- L12 PtNi3 (Pm-3m), +1.5% biaxial strain in the (001) plane: MEAM (force field) (remark: without LO-TO splitting) maximum zone-center phonon frequency (no LO-TO splitting) 275 cm-1
- trigonal IrPt2Al2 (P-3m1): PET-OMAD-S (machine-learned potential) (remark: without LO-TO splitting) maximum zone-center phonon frequency (no LO-TO splitting) 366 cm-1
- tetragonal RbSrH2F (P4/mmm), at the lattice parameters of RbCaH2F: WC (remark: without LO-TO splitting) maximum zone-center phonon frequency (no LO-TO splitting) 1475 cm-1
- hexagonal Be2Nb (P6/mmm): PET-MAD-S 1.6 (machine-learned potential) (remark: without LO-TO splitting) maximum zone-center phonon frequency (no LO-TO splitting) 695 cm-1
- ThOHI (R-3m): vdW-DF2 (remark: without LO-TO splitting) maximum zone-center phonon frequency (no LO-TO splitting) 1127 cm-1
- BeZnSi2As4 (I-42m): PET-OMAD-S (machine-learned potential) (remark: without LO-TO splitting) maximum zone-center phonon frequency (no LO-TO splitting) 536 cm-1
- Cd2B (P-3m1), on the lattice of Mg2B: SevenNet-0 (machine-learned potential) (remark: without LO-TO splitting) maximum zone-center phonon frequency (no LO-TO splitting) 708 cm-1
- monoclinic Ge2TiCl8 (C2/m): r2SCAN+rVV10 (remark: without LO-TO splitting) maximum zone-center phonon frequency (no LO-TO splitting) 331 cm-1
- hexagonal CaRhP (P-6m2): PBEsol (remark: without LO-TO splitting) maximum zone-center phonon frequency (no LO-TO splitting) 382 cm-1
- orthorhombic Zn2PN3 (Cmc2_1), (010)-plane biaxial strain: +2%: r2SCAN (remark: without LO-TO splitting) maximum zone-center phonon frequency (no LO-TO splitting) 964 cm-1
- trigonal BaCoAsO6 (P312), at the lattice parameters of BaRhAsO6: r2SCAN (remark: without LO-TO splitting) maximum zone-center phonon frequency (no LO-TO splitting) 689 cm-1
- orthorhombic Ca3GeF2 (Cmcm): PET-MAD-S 1.6 (machine-learned potential) (remark: without LO-TO splitting) maximum zone-center phonon frequency (no LO-TO splitting) 451 cm-1
- stannite Cu2CdSnS4, +1.2% [001] uniaxial strain: r2SCAN (remark: without LO-TO splitting) maximum zone-center phonon frequency (no LO-TO splitting) 344 cm-1
- rhombohedral KCl3 (R-3m): PBEsol (remark: without LO-TO splitting) maximum zone-center phonon frequency (no LO-TO splitting) 275 cm-1
- La3LuO6 (P3m1): PBEsol (remark: without LO-TO splitting) maximum zone-center phonon frequency (no LO-TO splitting) 546 cm-1
- tetragonal Rb2PdF5 (P4/mmm), (100)-plane biaxial strain: -1.2%: SevenNet-l3i5 (machine-learned potential) (remark: without LO-TO splitting) maximum zone-center phonon frequency (no LO-TO splitting) 476 cm-1
- Ca2Mg3Pd2 (C2/m), +2% biaxial strain in the (001) plane: r2SCAN (remark: without LO-TO splitting) maximum zone-center phonon frequency (no LO-TO splitting) 279 cm-1
- MgLi2SnTe4 (I-4): SevenNet-l3i5 (machine-learned potential) (remark: without LO-TO splitting) maximum zone-center phonon frequency (no LO-TO splitting) 314 cm-1
- orthorhombic TaAu (Cmcm): PBEsol (remark: without LO-TO splitting) maximum zone-center phonon frequency (no LO-TO splitting) 180 cm-1
- Si2CGe (Fmm2), -2.4% uniaxial strain along [001]: MACE-MPA-0 (machine-learned potential) (remark: without LO-TO splitting) maximum zone-center phonon frequency (no LO-TO splitting) 479 cm-1
- monoclinic Ag2B2TeS2Se (C2): r2SCAN (remark: without LO-TO splitting) maximum zone-center phonon frequency (no LO-TO splitting) 667 cm-1
- α-Li2O, +1.5% [001] uniaxial strain: r2SCAN (remark: without LO-TO splitting) maximum zone-center phonon frequency (no LO-TO splitting) 547 cm-1 [observed: unstrained Li2O (antifluorite, Fm-3m): highest zone-centre phonon 520 cm⁻¹ (powder, Raman spectroscopy)]
- tetragonal ordered Cd0.25Hg0.75Te (I-42m), at p = 3 GPa: BEEF-vdW (remark: without LO-TO splitting) maximum zone-center phonon frequency (no LO-TO splitting) 155 cm-1
- V4S3O3 (C2): r2SCAN (remark: without LO-TO splitting) maximum zone-center phonon frequency (no LO-TO splitting) 530 cm-1